Simulation summary

Ga7AlO12 (P-1) was studied in r2SCAN, where its shear modulus equals 84 GPa and its Young's modulus (Y) equals 218 GPa.
RbNa2NbO4 (I-42m, tetragonal) was studied in HSE06, where its computed minimum direct band gap equals 5.87 eV and its computed band gap in the presence of spin-orbit coupling equals 5.74 eV.
YRhGa3Ge (I4/mmm, tetragonal) was studied in r2SCAN, where its formation energy equals -0.53 eV atom⁻¹.
As2Se5 (Fdd2, orthorhombic) was studied in DD-RSH-CAM with spin-orbit coupling, where its computed difference between the lowest direct and fundamental band gaps (E_dir − E_g) in DD-RSH-CAM equals 0.01 eV.
Pb3O2Se (Cmcm) was studied in r²SCAN+rVV10, where its volume equals 23.6 Å³/atom.
AgHgSI (P212121, orthorhombic) was studied in r²SCAN's bands fitted to HSE06's (with spin-orbit coupling), where its band-gap energy of the bands employed, from HSE06 with spin-orbit coupling (SOC) equals 2.42 eV.
Cu2HgSiS4 (Pmn21) was studied in perturbation theory (r²SCAN), where its ε_inf specified in the AMSET settings equals 8.0.
Measurements on SnSe2 (P-3m1) find a formation enthalpy of -120 kJ/mol (298 K, thermochemical tables). Within HSE06+D3, SnSe2 (P21/c, monoclinic) is found to have a formation energy of -0.34 eV atom⁻¹.
Pd5Si (C2/m, monoclinic) was studied in r2SCAN, where its volume equals 14.6 Å³/atom.
Within AMSET without the carriers' screening of phonons (r²SCAN's bands fitted to HSE06's, with spin-orbit coupling), Li2ZnSnS4 (Pc, monoclinic) is found to have a Fröhlich scattering fraction for electrons in the impurity-free crystal at 900 K of 96 %, an AMSET n-type PF_best/PF_worst at 900 K and the optimal doping for the best axis of 138.1, an AMSET power factor at 900 K and optimal electron doping along the most favourable axis of 8.5 μW/(cm K²), an electrical conductivity at an electron concentration of 10¹⁹ cm⁻³ and 900 K (AMSET) of 9 S/cm and an electron mobility at n = 10¹⁹ cm⁻³ and 900 K (AMSET) of 6 cm2/V·s.
Zr2N (P42/mnm, tetragonal) was studied in r2SCAN, where its 300 K resistivity of 8-nm-wide square nanowires from r2SCAN, corrected for spin-orbit interaction where applicable equals 22.3 micro-ohm cm, its Drude relaxation time at 300 K equals 11.33 fs, its phonon contribution to the resistivity at 77 K from Ziman's formula with the r2SCAN functional and any spin-orbit coupling (SOC) correction equals 2.68 micro-ohm cm, its plasma energy ħω_p (r2SCAN) equals 3.98 eV, its d ln ρ_e-ph/dT at T = 300 K (r2SCAN, SOC-corrected where applicable) equals 0.420 % per K and its maximum-to-minimum directional resistivity ratio from r2SCAN with any spin-orbit coupling correction equals 2.81.
In the lab, Lu(OH)2Cl (P21/m) shows a volume of 11.46 Å³/atom (140 K, diffraction). Within rev-vdW-DF2, Lu(OH)2Cl (P21/m, monoclinic) is found to have a volume of 11.5 Å³/atom.